Calculated properties

Li3Hg2In3S8 [P-4, #81] / vdW-DF2 / formation energy from the elements -1.1 eV per atom
Ni8InSn2 [Immm, #71] / PET-OMat-S (machine-learned potential) / formation energy from the elements -0.1 eV per atom
Ca2Pt2In [C2/c, #15] / r2SCAN+SOC (remark: doubtful: it includes the strain energy of another functional's geometry) / formation energy from the elements -1.0 eV per atom
chalcopyrite CuInS2 [I-42d] / vdW-DF3-opt1 / formation energy from the elements -0.6 eV per atom; vs experiment: formation enthalpy -221.7 kJ/mol, or -0.5744 eV/atom
ZrVSb [I4/mmm] / GGA-PBEsol / formation energy from the elements -0.5 eV per atom
CdBeZnHgTe4 [I-4, #82] / HSE / formation energy from the elements -0.5 eV per atom
ScZr5Ru4 [P4/mmm, #123] / r²SCAN / formation energy from the elements -0.5 eV per atom
LaYMn2Al6 [Fm-3m, #225] / WC / formation energy from the elements -0.3 eV per atom
Rb2RhF6 [P-3m1, #164] / r²SCAN / formation energy from the elements -2.5 eV per atom
Ba3SrNb2O9 [P-3m1, #164] / r²SCAN / formation energy from the elements -3.2 eV per atom
BaSr5Ti4O14 [Cmmm, #65] / r²SCAN / formation energy from the elements -3.4 eV per atom
PtAl4Ge [P4/mmm, #123] / BLYP (remark: doubtful: it includes the strain energy of another functional's geometry) / formation energy from the elements -0.5 eV per atom
CsRbLi2SiO4 [P-1] / SevenNet-0+D3(BJ) (machine-learned potential) / formation energy from the elements -2.3 eV per atom
Mg4Mn3CdS4Te4 [Cm, #8] / SevenNet-0 (machine-learned potential) / formation energy from the elements -0.8 eV per atom
Sn2S3 [P21/m, #11], nanosheet, 1 layer thick / LDA (remark: doubtful: it includes the strain energy of another functional's geometry) / formation energy from the elements -0.4 eV per atom
Ni6InGaN [F-43m, #216] / GGA-PBEsol / formation energy from the elements -0.2 eV per atom
Nb2Pt2SeS3Te4, sheet / PET-MAD-S 1.6 (machine-learned potential) / formation energy from the elements -0.6 eV per atom
SrRuP [P4/nmm, #129] / HSE (remark: doubtful: it includes the strain energy of another functional's geometry) / formation energy from the elements -1.0 eV per atom
BaPdGeSi2 [I4mm, #107] / GGA-PBEsol / formation energy from the elements -0.6 eV per atom
Li4Tl2Al2Se3S5 [P1, #1] / GGA-PBEsol / formation energy from the elements -0.9 eV per atom
MgS2 [Pa-3, #205] / GGA-PBEsol / formation energy from the elements -1.0 eV per atom
WAlO4 [I41/a, #88] / GGA-PBEsol / formation energy from the elements -2.5 eV per atom
Ir2Rh3Pt2 [C2/m, #12] / BEEF-vdW / formation energy from the elements 0.0 eV per atom
Mg4Pd5Bi [P4/mmm, #123] / MACE-MPA-0 (machine-learned potential) / formation energy from the elements -0.6 eV per atom
FeRu3Co2Ni2 [Fmm2, #42] / GGA-PBEsol / formation energy from the elements 0.1 eV per atom
BaS6 [C2/c, #15] / GGA-PBEsol / formation energy from the elements -0.6 eV per atom
Hf3TiSe8 [R-3m] / r2SCAN+D3(BJ) / formation energy from the elements -1.5 eV per atom
Cu2NbVO6 [R3, #146] / r²SCAN / formation energy from the elements -2.0 eV per atom
Sc2ZrIn [I-4m2, #119] / r²SCAN / formation energy from the elements -0.3 eV per atom
Cu2InSn [Pmc21, #26] / MACE-MPA-0 (machine-learned potential) / formation energy from the elements 0.0 eV per atom
W6P5N [P-62m, #189] / SevenNet-l3i5 (machine-learned potential) / formation energy from the elements -0.3 eV per atom
In2NbVO8 [I-4, #82] / SCAN / formation energy from the elements -2.4 eV per atom